{"formula": "CaVSiO5", "sg": "No. 15", "xc": "r2SCAN+U", "calculated smallest valence-to-conduction band separation at the same k-point [eV]": 0.89}
{"formula": "NaNbO3", "sg": "Pmc21", "experiment": "optical gap = 3.52 eV (at an unstated temperature, from a diffuse-reflectance Tauc plot, on a powder), optical gap = 3.52 eV (orthorhombic, powder, diffuse reflectance Tauc plot)", "xc": "HSE06 hybrid DFT", "calculated smallest valence-to-conduction band separation at the same k-point [eV]": 3.84, "calculated Eg^SOC [eV]": 3.84}
{"formula": "Na2CuAs", "sg": "Cmcm", "xc": "HSE06 hybrid DFT", "calculated smallest valence-to-conduction band separation at the same k-point [eV]": 1.38}
{"formula": "CuGaO2", "sg": "Pna21", "experiment": "band gap = 1.47 eV (powder, diffuse reflectance absorption edge)", "xc": "HSE06 hybrid DFT", "calculated smallest valence-to-conduction band separation at the same k-point [eV]": 1.74}